1. MgZn3Te4 (I-42m): DFT (PBEsol) a 6.166 Å, cell parameter along the c axis 12.31 Å, mass per unit volume 5.184 g/cm3, average nearest-neighbor distance 2.649 Å
2. beta-PbO2 (P42/mnm): DFT (PBEsol) a 4.999 Å, cell parameter along the c axis 3.413 Å, mass per unit volume 9.315 g/cm3, average nearest-neighbor distance 2.175 Å, average distance d$_{avg}$ from Pb to the 6 nearest atoms 2.180 Å; vs experiment: a = 4.957, c = 3.387 Å (diffraction), density = 9.33 g/cm³ (β)
3. antifluorite Li$_2$Se, +2% (111) biaxial strain: DFT (PBEsol) a 6.009 Å, mass per unit volume 2.844 g/cm3, average nearest-neighbor distance 2.567 Å, minimum first-shell distance around Li 2.567 Å, maximum first-shell bond length around lithium 2.614 Å, strain perpendicular to the (111) plane -0.882 %; vs experiment: unstrained Li2Se (Fm-3m): density = 2.91 g/cm³; unstrained Li2Se (anti-fluorite, Fm-3m): a = 6.001 Å (298 K)
4. Ti (Fm-3m), +1.6% biaxial strain in the (111) plane: DFT (PBEsol) a 4.084 Å, mass per unit volume 4.671 g/cm3, average nearest-neighbor distance 2.860 Å, minimum first-shell distance around Ti 2.860 Å, maximum first-shell bond length around titanium 2.915 Å, strain perpendicular to the (111) plane -1.252 %; vs experiment: Ti (fcc, Fm-3m): a = 4.116 Å (film, nanostructure, nanocrystalline, ECR plasma sputtered on NaCl, X-ray and electron diffraction); unstrained Ti (phase not stated): density = 4510 kg/m³ (100 K)
5. rock salt AgCl: r2SCAN meta-GGA a 5.541 Å, mass per unit volume 5.596 g/cm3, average nearest-neighbor distance 2.770 Å; vs experiment: a = 5.55 Å (cubic), density = 5.5 g/cm³ (cerargyrite, specific gravity, rounded)
6. cubic LiMgPdSn (F$\bar{4}$3m): DFT (PBEsol) a 6.426 Å, mass per unit volume 6.416 g/cm3, average nearest-neighbor distance 2.783 Å; vs experiment: a = 6.412 Å (powder X-ray diffraction)
7. θ-TaN, under 12 GPa: r2SCAN meta-GGA a 2.904 Å, cell parameter along the c axis 2.858 Å, mass per unit volume 15.51 g/cm3, average nearest-neighbor distance 2.203 Å, minimum first-shell distance around Ta 2.203 Å, maximum first-shell bond length around tantalum 2.203 Å; vs experiment: TaN (B_h, P-6m2) at ambient pressure: a = 2.936, c = 2.885 Å; TaN (phase not stated) at ambient pressure: density = 14 g/cm³
8. Cs2NaInF6 (Fm-3m): DFT (PBEsol) a 8.871 Å, mass per unit volume 4.926 g/cm3, average nearest-neighbor distance 2.326 Å; vs experiment: a = 8.905 Å (diffraction), density = 4.87 g/cm³ (K2NaCrF6 type, X-ray density)
9. tetragonal TaW$_2$ (I4/mmm): DFT (PBEsol) a 3.185 Å, cell parameter along the c axis 9.610 Å, mass per unit volume 18.68 g/cm3, average nearest-neighbor distance 2.745 Å
10. rock-salt CaO (Fm-3m): DFT (PBEsol) a 4.768 Å, mass per unit volume 3.435 g/cm3, average nearest-neighbor distance 2.384 Å, average distance d$_{avg}$ from Ca to the 6 nearest atoms 2.384 Å; vs experiment: a = 4.811 Å (fcc, 298 K), density = 3.32 g/cm³ (293 K, approximate)
11. cubic NiH (Fm$\bar{3}$m): DFT (PBEsol) a 3.671 Å, mass per unit volume 8.018 g/cm3, average nearest-neighbor distance 1.835 Å; vs experiment: a = 3.725 Å (β, fcc)
12. tetragonal CuAl$_4$ (I4/mmm): DFT (PBEsol) a 2.821 Å, cell parameter along the c axis 18.76 Å, mass per unit volume 3.815 g/cm3, average nearest-neighbor distance 2.680 Å